First-principles data

| Compound | Space group | System | Method | Calculated electronic band gap [eV] | experiment |
|---|---|---|---|---|---|
| β-potassium carbonate | C2/c | - | DFT (PBE) | 3.81 | - |
| double perovskite Ba2ScNbO6 | Fm-3m | - | r²SCAN0 | 5.23 | - |
| Li3Ag3Sn2 | Pmm2 | biaxially strained by -2% in the (001) plane | DFT (PBEsol) | 0.00 | - |
| W2Mo2S3Se5 | P3m1 | +1.5% biaxial strain in the (0001) plane, other dimensions held | DFT (PBEsol) | 0.58 | - |
| CoNiAl2 | P21 | - | revTPSS | 0.00 | - |
| TiWO5 | Amm2 | biaxially strained by +2.4% in the (010) plane | PBEsol+U | 0.00 | - |
| CdZn3Se3Te | Cm | - | HSE06@PBE | 1.21 | - |
| NaLiS2 | P3m1 | P3m1 order with 50% unlike pairs | PW91 | 1.12 | - |
| Ni2PAsSe6 | Cm | - | DFT (LDA) | 0.00 | - |
| TiTaWCo9 | P3m1 | +2.4% strain along the [0001] axis, no transverse cell relaxation | DFT (PBEsol) | 0.00 | - |
| kalininite (zinc thiochromite) | - | -1.5% strain along the [001] axis, no transverse cell relaxation | DFT (r2SCAN) | 0.88 | - |
| Ba3In2O6 | I4/mmm | - | HSEsol | 2.07 | band gap = 2.8 eV (tetragonal, powder) |